First-principles data

Crystal & Space group & Case & Functional & Remark & Result & measured \\
\hline
Ga2Se2Te & R-3m, No. 166 & - & HSE03 & - & theoretical band gap 0.0 eV & - \\
Zn3S2Se & Cm, No. 8 & - & r2SCAN meta-GGA & - & lattice constant a 14.37 Å; lattice constant b 3.870 Å; lattice constant c 9.232 Å; density 4.559 g/cm³; mean distance to the nearest neighbour 2.351 Å; β of the conventional cell 105.7 ° & - \\
CoAl & P213 & - & PET-OMAD-S (machine-learned potential) & - & volume 12 Å³ per atom & - \\
BaSrTi2O6 & Amm2 & - & DFT (PBE) & - & density 5.396 g/cm³; mean distance to the nearest neighbour 2.063 Å & - \\
stannite copper zinc tin sulphide & - & - & optB88-vdW & doubtful: it includes the strain energy of another functional's geometry & formation energy -0.6 eV per atom & Cu2ZnSnS4 (I-4): formation enthalpy = -468 kJ/mol, or -0.606 eV per atom (at 298 K, by reaction calorimetry from simple sulphides) \\
NiAs-type PtSn & - & uniaxial strain ∥ [11-20]: +2%, transverse dimensions constant & DFT (PBE) & - & mean distance to the nearest neighbour 2.778 Å; shortest distance from Sn to its first shell of neighbours 2.800 Å; longest distance from Sn to its first shell of neighbours 2.803 Å & - \\
TaNbRu2 & I4/mmm & at 5 GPa & DFT-LDA & - & density of states within about 0.2 eV of the Fermi level 1.081 states/eV per atom; mean Fermi velocity 4.163 10⁵ m/s & - \\
Al2AsSb & R3m, No. 160 & biaxial ε∥ = -0.75%, (0001) plane & DFT (PBE) & without LO-TO splitting & highest zone-center phonon frequency 349 cm⁻¹ & - \\